DFT results

Ge2P2Te5 (P-3m1, trigonal), keeping the Ge2As2Te5 lattice / r2SCAN+rVV10 / mean distance to the nearest neighbour: 2.869 Å / mean distance from the P site to its 6 nearest neighbours: 2.864 Å
Sr2Ru2NiIrAs4 (C222, orthorhombic), (010) biaxial strain, ε_∥ = -3.6%, ε_⊥ = 0 / rev-vdW-DF2 / density of states within about 0.2 eV of the Fermi level: 0.497 states/eV per atom / energy relative to the unstrained cell: 38.11 meV/atom / mean in-plane stress, positive in tension: -9.578 GPa
Mo3SnS7Te (P3m1) / HSE06+D3(BJ) / elastic constant C33: 75.40 GPa / elastic constant C44: 10.14 GPa / Poisson's ratio (Hill average): 0.274
Ga7N2P2As3 (R3m), +1.5% biaxial strain in the (0001) plane / r²SCAN / strain normal to the (0001) plane: -0.673 %
lithium silver zirconium selenide LiAg3ZrSe4 (P-43m, cubic) / TM / volume: 25.2 Å³/atom
WMo2STe3Se2 (Cm, monoclinic), +1.5% (001) biaxial strain / r2SCAN+rVV10 (remark: without LO-TO splitting) / highest zone-center phonon frequency: 369 cm-1
ruthenium monosilicide (RuSi) (P2_1/c, monoclinic), keeping the CoSi lattice / GGA-PBEsol / density of states within about 0.2 eV of the Fermi level: 0.410 states/eV per atom
MnP-type tungsten phosphide (Pnma, orthorhombic), uniaxially strained by +1% along [100] / GGA-PBEsol / electron-phonon coupling constant λ: 0.437 / electrons' mean free path at 300 K: 4.885 nm; vs expt.: unstrained WP (Pnma): electron–phonon coupling constant = 0.453 (single crystal, by McMillan's formula, McMillan formula)